Computed values

MgSiO3 [R3c], -2.4% equibiaxial strain in (0001); PBE; a-axis lattice constant 4.760 Å; unit cell dimension c 12.74 Å; density 4.000 g/cm3; ⟨dNN⟩ 1.797 Å; d_min(O–first shell) 1.753 Å; largest O–ligand distance in the first coordination shell 2.102 Å [measured: unstrained MgSiO3 (enstatite, Pbca): density = 3.209 g/cm³ (298 K, specific gravity)]
VNbO4 [Cmmm], +2% biaxial strain in the (100) plane; PBE; a-axis lattice constant 6.575 Å; unit-cell edge length b 6.865 Å; unit cell dimension c 3.062 Å; density 4.994 g/cm3; ⟨dNN⟩ 2.010 Å; d_min(V–first shell) 2.000 Å
Ge4SSe2Te [Pm], Pm chemical order, 22% hetero-pairs; rev-vdW-DF2; a-axis lattice constant 4.474 Å; unit-cell edge length b 3.914 Å; unit cell dimension c 11.03 Å; density 5.232 g/cm3; ⟨dNN⟩ 2.560 Å
alpha-AlLiO2 [R-3m], -0.75% equibiaxial strain in (0001); PBEsol; a-axis lattice constant 2.782 Å; unit cell dimension c 14.21 Å; density 3.446 g/cm3; ⟨dNN⟩ 1.953 Å; d_min(O–first shell) 1.907 Å; largest O–ligand distance in the first coordination shell 2.093 Å [measured: unstrained AlLiO2 (R-3m): a = 2.8, c = 14.216 Å (powder, X-ray diffraction); unstrained AlLiO2 (α, R-3m): density = 3.401 g/cm³]
NbS2 [R3m], at p = 8 GPa; PBE+D3(BJ); a-axis lattice constant 3.223 Å; unit cell dimension c 16.62 Å; density 5.233 g/cm3; ⟨dNN⟩ 2.433 Å [measured: NbS2 (rhombohedral layered (3R type), R3m) at ambient pressure: a = 3.335, c = 17.86 Å (ceramic, powder XRD); NbS2 (rhombohedral, R3m) at ambient pressure: density = 4.4 g/cm³ (298 K)]
AlCuCo [Pm], at p = 2.5 GPa; PBE; a-axis lattice constant 4.732 Å; unit-cell edge length b 4.877 Å; unit cell dimension c 6.387 Å; density 6.806 g/cm3; ⟨dNN⟩ 2.387 Å; d_min(Al–first shell) 2.335 Å
Mo2S3Te [P3m1], P3m1 chemical order, 20% hetero-pairs; PBE+D3(BJ); a-axis lattice constant 3.230 Å; unit cell dimension c 12.46 Å; density 6.131 g/cm3; ⟨dNN⟩ 2.458 Å
Ni2Ge [P63/mmc]; PBEsol; a-axis lattice constant 3.976 Å; unit cell dimension c 5.017 Å; density 9.188 g/cm3; ⟨dNN⟩ 2.366 Å; d_min(Ni–first shell) 2.296 Å; largest Ni–ligand distance in the first coordination shell 2.616 Å [measured: a = 3.95, c = 5.04 Å (NiAs type)]
Sn8AuPd [C222]; PBEsol; a-axis lattice constant 6.463 Å; unit-cell edge length b 11.51 Å; unit cell dimension c 6.499 Å; density 8.608 g/cm3; ⟨dNN⟩ 2.794 Å; d_min(Au–first shell) 2.852 Å
PbGe7 [P3m1], -1% uniaxial strain along [0001]; PBE; a-axis lattice constant 4.176 Å; unit cell dimension c 13.72 Å; density 5.737 g/cm3; ⟨dNN⟩ 2.523 Å; d_min(Pb–first shell) 2.666 Å; largest Pb–ligand distance in the first coordination shell 2.734 Å
InSbPAs [Pmm2], +0.75% equibiaxial strain in (010); PBEsol; a-axis lattice constant 4.010 Å; unit-cell edge length b 5.524 Å; unit cell dimension c 4.098 Å; density 6.264 g/cm3; ⟨dNN⟩ 2.693 Å; d_min(P–first shell) 2.691 Å
PtPdNi2Si4 [Pm], -1.2% biaxial strain in the (001) plane; PBE; a-axis lattice constant 5.343 Å; unit-cell edge length b 3.407 Å; unit cell dimension c 5.949 Å; density 8.145 g/cm3; ⟨dNN⟩ 2.339 Å; d_min(Ni–first shell) 2.315 Å